[PBE] AlBN₂ (R3m, rhombohedral), (11-20) surface, 8.6 Å thick film: calculated E_g^dir = 2.543 eV
[PBEsol] rhombohedral copper scandium oxide: calculated E_g^dir = 2.166 eV [measured: optical gap = 3.88 eV (3-layer polytype, powder, UV-vis absorption spectra)]
[LDA] WZ indium phosphide: calculated E_g^dir = 0.671 eV [measured: InP (P63mc): band gap = 1.42 eV (nanostructure, 300 K, photoluminescence)]
[HSEsol] A-type Lu2O3 (P-3m1), (0001) surface, 11.4 Å film: calculated E_g^dir = 5.367 eV [measured: bulk Lu2O3 (cubic, Ia-3): band gap = 5.8 eV]
[PBE] Al₂GaP₃ (P3m1, trigonal), (11-20) surface, 5.8 Å thick film: calculated E_g^dir = 0.577 eV
[r2SCAN] ZnCd₂Te₃ (Imm2, orthorhombic), (100) surface, 4.5 Å thick film: calculated E_g^dir = 2.491 eV
[HSE06] CaC2 (I4/mmm): calculated E_g^dir = 3.769 eV
[HSE06] HfTiO₄ (hafnium titanate) (P2/c, monoclinic), (010) surface, 11.2 Å thick film: calculated E_g^dir = 4.940 eV